First-principles data

According to r²SCANh, Rb2Sr2U2O9 (P-3m1, No. 164) has a calculated lowest direct bandgap of 3.33 eV, a calculated band gap with SOC of 2.73 eV, a volumetric mass density of 6.32 g/cc and an energy relative to competing phases of 70 meV atom⁻¹.

According to DFT-r2SCAN, BaFeF5 (Cm, No. 8) has a calculated lowest direct bandgap of 2.29 eV.

According to DFT-r2SCAN, K2NaMoF6 (Fm-3m, No. 225) has a calculated lowest direct bandgap of 3.13 eV.

At the DFT-r2SCAN level, NaCoGeO4 (P-6) (no spin) shows a calculated lowest direct bandgap of 2.00 eV.

At the DFT-HSE06 level, KFePO4 (I-4, No. 82) shows a calculated lowest direct bandgap of 4.01 eV.

According to r²SCAN+rVV10, FeCr2Se4 (C2/m, No. 12) has a calculated lowest direct bandgap of 0.57 eV.

According to DFT-HSE06, Rb2Hg(SeO3)2 (R-3m, No. 166) has a calculated lowest direct bandgap of 3.76 eV.

According to r²SCAN+U, Mn2CrCl6 (Pnnm, No. 58) has a calculated lowest direct bandgap of 1.40 eV.

According to r²SCAN+rVV10, HgIn2SeS3 (Imm2) has a calculated lowest direct bandgap of 0.67 eV.

At the DFT-HSE06 level, PdF2-type ZnF2 shows a calculated lowest direct bandgap of 6.13 eV. In experiments on ZnF2 (P42/mnm), the band gap is 7.0 eV.

At the DFT-HSE06 level, ordered Mg0.75Zn0.25S (P-43m, No. 215) shows a calculated lowest direct bandgap of 4.08 eV, a volumetric mass density of 2.51 g/cc and an energy relative to competing phases of 25 meV atom⁻¹.

According to DFT-HSE06, CaWO4 (F-43m, No. 216) has a calculated lowest direct bandgap of 6.41 eV and a volumetric mass density of 2.45 g/cc. Measurements on CaWO4 (scheelite, I41/a) find a density of 6.1 g/cm³ (synthetic).

According to DFT-HSE06, LaSe2 (P21/c) has a calculated lowest direct bandgap of 1.29 eV.

According to DFT-HSE06, ordered SnPSe0.5S2.5 (Pc, No. 7) has a calculated lowest direct bandgap of 2.76 eV.

According to DFT-PBE, FeAsO4 (I-4, No. 82) has a calculated lowest direct bandgap of 1.65 eV.

According to DFT-HSE06, PbClF (Fddd, No. 70) has a calculated lowest direct bandgap of 4.54 eV, a volumetric mass density of 5.74 g/cc and an energy relative to competing phases of 99 meV atom⁻¹. In experiments on PbClF (P4/nmm), the optical gap is 4.59 eV (single crystal, transmission edge). In experiments on PbClF (matlockite, P4/nmm), the density is 7.05 g/cm³.

According to DFT-r2SCAN, Cu2Te (Fm-3m) has a calculated lowest direct bandgap of 0.28 eV.

At the DFT-HSE06 level, Ba3Tm4O9 (R3, No. 146) (remark: 4f levels left out) shows a calculated lowest direct bandgap of 5.17 eV.

At the DFT-HSE06 level, NaGaTe2 (I4/mcm) shows a calculated lowest direct bandgap of 1.09 eV.

According to r²SCAN+rVV10, CsInSnTe4 (I-4, No. 82) has a calculated lowest direct bandgap of 1.19 eV.

According to DFT-r2SCAN, MnBr2 (P-31m) has a calculated lowest direct bandgap of 2.90 eV. In experiments on MnBr2 (P-3m1), the band gap is 5.1 eV (film, 2 layers, 1.7 K, scanning tunnelling spectroscopy).

At the HSEsol level, KZnSb (P-6m2) shows a calculated lowest direct bandgap of 1.32 eV, a volumetric mass density of 4.04 g/cc and an energy relative to competing phases of 13 meV atom⁻¹.

At the DFT-PBE level, RuSi2BP5 (P1, No. 1) shows a calculated lowest direct bandgap of 1.73 eV.

According to DFT-r2SCAN, K2Cu2IrO6 (C2/m, No. 12) has a calculated lowest direct bandgap of 0.73 eV.